First-principles data

r2SCAN+rVV10 predicts that monoclinic Pt5Ni4 [C2/m] has a total magnetic moment per atom of 0.62 μB/atom.

SCAN predicts that W(Mo) (site 2 of 6) in trigonal Nb2Mo6C3N5 [P3m1] (5.56% W) has a density of states within about 0.4 eV of the Fermi energy of 0.318 states/eV per atom.

r2SCAN predicts that the (100) face of orthorhombic MgCdZnS3 [Imm2] (7.9 Å film) has a computed minimum direct band gap of 2.695 eV.

SevenNet-0 (machine-learned potential) predicts that Ga(C) in orthorhombic KAgCO3 [Ibca] (1 in 4) has a ΔE_sub of 2.13 eV.

r2SCAN predicts that v(Si)[0] (next to 2 Co, 4 Hf and 3 Zr) in orthorhombic Hf2ZrCo2Si3 [Cmcm] (48-atom cell) has a density of states within about 0.4 eV of the Fermi energy of 0.694 states/eV per atom.

WC gives the (100) face of monoclinic Co3Ag2Al [C2/m] (16.2 Å film) a computed band gap of 0.00 eV.

PBEsol gives Te(S) (site 7 of 7) in monoclinic Mg3Pb5S7Se [Cm] (1 in 21) a computed occupied-unoccupied gap of 0.000 eV.

PBEsol predicts that v(O)[0] (site 1 of 5) in monoclinic Cd5B3O9F [Cm] (36-atom cell) has a computed max. energy gap near EF of 1.755 eV and a computed occupied-unoccupied gap of 1.755 eV.

PBEsol gives the (11-20) surface of Co3NiAl3 [R3m] (6.6 Å film) an average nearest-neighbor distance ⟨dNN⟩ of 2.358 Å, a height difference between the highest and lowest nuclei in the film of 5.820 Å and a minimum distance between any two atoms of 2.287 Å.

Measurements on Rh2Sn (Pnma) find a volume of 15.94 Å³/atom (diffraction). PBEsol predicts that orthorhombic Rh2Sn [Pnma] has a V/N of 15.5 Å3/atom.

GAM predicts that monoclinic ordered Cd0.6Zn0.4Te0.2Se0.8 [Cm] has a V/N of 29.9 Å3/atom.

MS1 predicts that In(Sn) in rhombohedral SnSi3CGe3 [R3m] (1 in 4) has a density of states within about 0.4 eV of the Fermi energy of 0.118 states/eV per atom.

PBEsol gives Re(Mo) in monoclinic VMoSb4 [Cm] (1 in 6) a ΔE_sub of 0.98 eV.

When Mg0.25Zn0.75O (alloy, P63mc) is measured, the band gap is 3.83 eV (film, optical absorption). M06-SX predicts that v(O)[0] (next to 2 Mg and 4 Zn) in monoclinic ordered Mg0.25Zn0.75O [P21/m] (32-atom cell) has a computed max. energy gap near EF of 2.241 eV and a computed occupied-unoccupied gap of 2.241 eV.

HSE06 gives the (010) face of orthorhombic Cs2PdBi2 [Cmcm] (22.7 Å film) a surface energy of 0.13 J/m².

PBEsol predicts that a neutral Au vacancy in V5Au [Cmmm] (24-atom cell) has a density of states within about 0.4 eV of the Fermi energy of 1.136 states/eV per atom.

r2SCAN+D3(BJ) gives rhombohedral LaYBiTe [R3m] a density of states within about 0.4 eV of the Fermi energy of 0.453 states/eV per atom.

r2SCAN gives C(N) (site 3 of 3) in tetragonal ordered In0.8Al0.2N [I-4m2] (1 in 25) a total spin magnetic moment of the cell of 1 μ_B and a maximum spin magnetic moment on a single atom of 0.387 μ_B.

HISS predicts that a sheet of monoclinic SiSSe [P21/c] (1 layer) has an EA of 2.86 eV.

HSE06 predicts that the (100) face of monoclinic Co2Pt2Ni5 [C2/m] (10.2 Å film) has a computed band gap of 0.00 eV.

r2SCAN gives Hf(Zr) (15-fold site) in orthorhombic Zr3AlS [Cmcm] (1 in 18) a density of states within about 0.4 eV of the Fermi energy of 0.631 states/eV per atom.

r2SCAN predicts that the (100) surface of MgAg8In2 [C2/m] (7.2 Å film) has a workfunction of 4.21 eV.

PET-OMAD-S (machine-learned potential) predicts that tetragonal BaGa4Al3 [P4/mmm] has a C44 of 34.33 GPa and a ν (Hill average) of 0.288.

rVV10 predicts that a sheet of Hf2ZrTiSe8 [P2/m] (2 layers) has an EA of 5.42 eV.

HSE06 gives Ru substituting for Mo in CsMo3S3 [P63/m] (1 in 12) (remark: doubtful: the moment doesn't fit the electron count, so bands are partly filled on this k-mesh) a computed max. energy gap near EF of 0.207 eV, a computed occupied-unoccupied gap of 0.000 eV, a total spin magnetic moment of the cell of 1 μ_B and a maximum spin magnetic moment on a single atom of 0.368 μ_B.

r2SCAN+rVV10 predicts that Se(Bi) in tetragonal BaMn2Bi2 [I4/mmm] (1 in 10) (remark: not the ground state) has a density of states within about 0.4 eV of the Fermi energy of 0.481 states/eV per atom, a degree of spin polarisation around EF of -43.12 %, a total spin magnetic moment of the cell of 46.86 μ_B and a maximum spin magnetic moment on a single atom of 4.521 μ_B.

r2SCAN gives orthorhombic ordered Cd0.375Zn0.625Se [Pmm2] a unit cell dimension a of 4.109 Å, a cell parameter along the b axis of 4.109 Å and a c of 23.58 Å.

LDA gives N substituting for O in a sheet of CdSn2O2Br2 (10% N) a total spin magnetic moment of the cell of 1 μ_B and a maximum spin magnetic moment on a single atom of 0.313 μ_B.

r2SCAN gives v(Pd)[0] in rhombohedral YRh2PdGa4 [R-3m] (32-atom cell) a density of states within about 0.4 eV of the Fermi energy of 0.442 states/eV per atom.

LAK gives v(Zn)[0] in cubic Mg2ScZn [F-43m] (32-atom cell) a density of states within about 0.4 eV of the Fermi energy of 0.428 states/eV per atom.

r2SCAN gives a neutral C vacancy (site 1 of 2) in NaC2O2 [P21/c] (40-atom cell) a largest displacement of a host atom of 1.040 Å.

HSE06 gives trigonal BaMgZn2Ga2 [P-3m1] a density of states within about 0.2 eV of the Fermi energy of 0.377 states/eV per atom.